Calculated properties

When Cl9 Cs1 Mn4 (I4_1/a, No. 88) is calculated with HSE06 hybrid DFT, the calculated least direct gap is 5.30 eV.

We ran HSE06 hybrid DFT on Cd1 Mg2 S5 Zn2 (I-4m2, No. 119) and found that its calculated least direct gap is 3.38 eV and its calculated band gap with spin-orbit coupling is 3.36 eV.

We ran HSE06 hybrid DFT on O6 Sn1 Te1 Zn1 (P321, No. 150) and found that its calculated least direct gap is 3.42 eV, its calculated band gap with spin-orbit coupling is 3.42 eV and its calculated least direct gap with spin-orbit coupling is 3.42 eV.

We ran HSE06 hybrid DFT on lammerite (Cu3(AsO4)2) and found that its calculated least direct gap is 3.90 eV.

When Cs2LiAlSb2 (Ibam) is calculated with r²SCAN+rVV10, the calculated least direct gap is 1.40 eV and the calculated band gap with spin-orbit coupling is 1.15 eV.

We ran HSE06 hybrid DFT on Ga4Sb2O9 (Pbam) and found that its calculated least direct gap is 4.12 eV, its calculated band gap with spin-orbit coupling is 4.04 eV and its calculated least direct gap with spin-orbit coupling is 4.11 eV.

When CaSbAsO6 (P-31c) is calculated with HSE06 hybrid DFT, the calculated least direct gap is 5.23 eV, the calculated band gap with spin-orbit coupling is 5.10 eV and the calculated least direct gap with spin-orbit coupling is 5.22 eV.

We ran HSE06 hybrid DFT on Br6 Cs1 Nb1 (C2/c, No. 15) and found that its calculated least direct gap is 2.40 eV, its calculated band gap with spin-orbit coupling is 2.21 eV and its calculated least direct gap with spin-orbit coupling is 2.22 eV.

We ran HSE06 hybrid DFT on orthorhombic LiMgN and found that its calculated least direct gap is 3.48 eV and its calculated band gap with spin-orbit coupling is 3.48 eV. Measurements on LiMgN (alloy, Fm-3m) find a band gap of 3.3 eV and a band gap of 3.2 eV (photoacoustic spectroscopy).

When Be2 N2 Ra1 (I4/mcm, No. 140) is calculated with HSE06 hybrid DFT, the calculated least direct gap is 1.81 eV, the calculated band gap with spin-orbit coupling is 1.59 eV and the calculated least direct gap with spin-orbit coupling is 1.59 eV.

We ran HSE06 hybrid DFT on Ba1 H10 Sr4 (R-3m, No. 166) and found that its calculated least direct gap is 3.33 eV and its calculated band gap with spin-orbit coupling is 1.78 eV.

When Ag2AuF6 (P21/c) is calculated with HSE06 hybrid DFT, the calculated least direct gap is 0.27 eV.

We ran r²SCAN+U on Cr1 O6 Pt1 Ta1 (P4_2nm, No. 102) and found that its calculated least direct gap is 1.38 eV and its calculated band gap with spin-orbit coupling is 1.28 eV.

When Bi2Pt2O7 pyrochlore is calculated with HSE06 hybrid DFT, the calculated least direct gap is 2.25 eV, the calculated band gap with spin-orbit coupling is 1.83 eV and the calculated least direct gap with spin-orbit coupling is 1.92 eV.

We ran r²SCAN+rVV10 on TlNpH2F8 (P-1) and found that its calculated least direct gap is 1.33 eV and its calculated band gap with spin-orbit coupling is 1.17 eV.

We ran HSE06 hybrid DFT on Ni1 O2 Rb3 (P4_2/mnm, No. 136) and found that its calculated least direct gap is 2.80 eV.

We ran r²SCAN+rVV10 on Al2 Cl8 K1 Li1 (R-3, No. 148) and found that its calculated least direct gap is 6.29 eV.

When F6 Re1 Sr1 (Fm-3m, No. 225) is calculated with HSE06 hybrid DFT, the calculated least direct gap is 4.19 eV.

We ran HSE06 hybrid DFT on Ca1 O5 V2 (Pmmn, No. 59) and found that its calculated least direct gap is 3.34 eV.

We ran HSE06 hybrid DFT on Am1 Ba6 O8 (Fm-3m, No. 225) and found that its calculated least direct gap is 2.58 eV.

We ran r²SCAN+rVV10 on C16H17N3O2 (P-1, No. 2) and found that its calculated least direct gap is 4.09 eV.

We ran HSE06 hybrid DFT on C17H17BrN2 (P-1, No. 2) and found that its calculated least direct gap is 4.32 eV and its calculated band gap with spin-orbit coupling is 4.24 eV.

We ran HSE06 hybrid DFT on Cu2 O9 Rh1 Sr3 (P-3m1, No. 164) and found that its calculated least direct gap is 1.11 eV.

When Ge1 O8 S2 (C2/c, No. 15) is calculated with HSE06 hybrid DFT, the calculated least direct gap is 6.13 eV and the calculated band gap with spin-orbit coupling is 6.07 eV.